Simulation summary

According to HISS+SOC, C6H6INO (P21) has a calculated band gap of 4.6 eV.

At the HSE06 level, wurtzite cadmium telluride (shear strain of +1.5% between the [0001] and [11-20] directions) shows a calculated band gap of 1.5 eV. When CdTe (wurtzite, P63mc) is measured, the band gap is 1.53 eV (nanostructure, micro-photoluminescence).

According to GGA-PBEsol, MgCdC2N4 (R-3m, rhombohedral) has a volume of 12 Å³/atom.

At the r²SCAN level, Li2LaNi (Cmcm, orthorhombic) (lattice fixed to that of Mg2LaNi) shows a density of states within about 0.2 eV of the Fermi level of 0.782 states/eV per atom.

At the LDA level, CsGeO6Br (P312, trigonal) shows a mean electron effective mass of 0.67 m_e.

According to GGA-PBEsol, ScBiIn2O6 (P-6m2, hexagonal) has a hole mass (harmonic mean over directions) of 1.874 m_e.

According to MACE-MPA-0 (machine-learned potential), Ce2HfO6 (P-3m1, trigonal) has a volume of 13 Å³/atom.

At the vdW-DF2 level, Sr3NiO (Pm-3m, cubic) shows a Poisson's ratio (Hill average) of 0.277, a longitudinal speed of sound in a polycrystal of 4.071 km/s, a transverse speed of sound in a polycrystal of 2.262 km/s and an elastic Debye temperature of 248.9 K.

According to DD-RSH-CAM, SrMnF6 (P312, trigonal) (lattice fixed to that of CaMnF6) has a calculated band gap of 9.2 eV.

According to r2SCAN+rVV10, C4H9PO4S (Pc, monoclinic) has a calculated band gap of 4.3 eV.

At the HSE12 level, K4AuCuAsP (Cm, monoclinic) (under 2 GPa) shows a calculated smallest direct gap of 2.036 eV.

At the HSE06 level, WMn3Te8 (R-3m) shows a net magnetic moment of 1.0 μB/atom.

At the GGA-PBEsol level, MoNi2Cu (I4/mmm) shows a volume of 12 Å³/atom.

At the r²SCAN level, Nb3W2Mo3 (Immm) (+2% biaxial strain in the (001) plane) shows a lattice constant a of 3.266 Å, a lattice constant b of 4.606 Å, a lattice constant c of 17.90 Å, a density of 11.52 g/cm³, a mean distance to the nearest neighbour of 2.734 Å and a shortest distance from Nb to its first shell of neighbours of 2.766 Å.

According to HSE06, Pt7In (Fm-3m, cubic) has a lowest optical phonon at the zone centre (negative if imaginary) of 84.23 cm⁻¹.

At the r2SCANh level, K2HfCu2S4 (C2/m, monoclinic) shows a calculated band gap of 1.0 eV.

At the N12 level, Cd3Pb3S2Se4 (P3m1, trigonal) shows a formation energy of -0.4 eV/atom.

At the HSE12 level, RuNb2Cr2N5 (Imm2, orthorhombic) shows a calculated band gap of 0.0 eV.

At the GGA-PBEsol level, MnS (manganese sulfide) (P42/mnm, tetragonal) (under 10 GPa) shows a change in volume of -19.71 %.

According to MS0, Fe5Ga (C2/m, monoclinic) (in the ferromagnetic phase) (remark: doubtful: it includes the strain energy of another functional's geometry) has a formation energy of -0.1 eV/atom.

At the rev-vdW-DF2 level, PdTeO3 (P21/m, monoclinic) ((001) in-plane biaxial strain of -1%) shows an onset of strong absorption (10 per μm) of 1.658 eV, a reflectance at 589 nm of 28.35 %, a refractive index at 589 nm of 2.948, an extinction coefficient at 589 nm of 0.932, a refractive index at 193 nm of 1.680 and an extinction coefficient at 193 nm of 1.570.

According to MACE-MPA-0 (machine-learned potential), In2Ga3Al2P7 (R3m) has a bulk modulus of 79 GPa.

At the MACE-MPA-0+D3(BJ) (machine-learned potential) level, Ag3NbSeTe3 (R3m, rhombohedral) shows a volume of 30 Å³/atom.

At the r2SCAN+rVV10 level, Ti2NbPt (Ama2, orthorhombic) shows a calculated band gap of 0.0 eV.

At the vdW-DF2 level, KCuH3 (I4/mmm, tetragonal) shows an elastic constant C13 of 12.44 GPa, an elastic constant C33 of 41.36 GPa, an elastic constant C44 of 16.90 GPa, a Poisson's ratio (Hill average) of 0.208, a longitudinal speed of sound in a polycrystal of 3.906 km/s and a transverse speed of sound in a polycrystal of 2.372 km/s.

At the rVV10 level, TaNTe (P4/nmm, tetragonal) shows a density of 9.091 g/cm³, a mean distance to the nearest neighbour of 2.447 Å, a lattice constant a of 3.605 Å, a lattice constant c of 9.068 Å and a mean distance from the Ta site to its 4 nearest neighbours of 2.110 Å.

At the r²SCAN level, TiVB6 (Cm, monoclinic) shows a volume of 8 Å³/atom.

According to HSE12, C11b Cr2Al (under uniaxial strain of -1% in the [100] direction) has a density of states within about 0.2 eV of the Fermi level of 0.388 states/eV per atom and a mean Fermi velocity of 5.667 10⁵ m/s.

At the OFR2 level, C4H10N4Se2 (P21/c) shows a hole mass (harmonic mean over directions) of 1.755 m_e.

At the HSE06 level, VHfS4 (I-4, tetragonal) (in the ferromagnetic phase) shows a largest spin moment on one atom of 1.032 μB.

At the B3LYP level, OF2 (oxygen difluoride) (I41/amd, tetragonal) (under 0.5 GPa) shows a calculated band gap of 5.6 eV.

According to r²SCAN, Lu2Pb2O7 (Fd-3m, cubic) (under 4 GPa) has a lattice constant a of 10.50 Å, a density of 10.06 g/cm³, a mean distance to the nearest neighbour of 2.177 Å and a mean distance from the Pb site to its 6 nearest neighbours of 2.140 Å.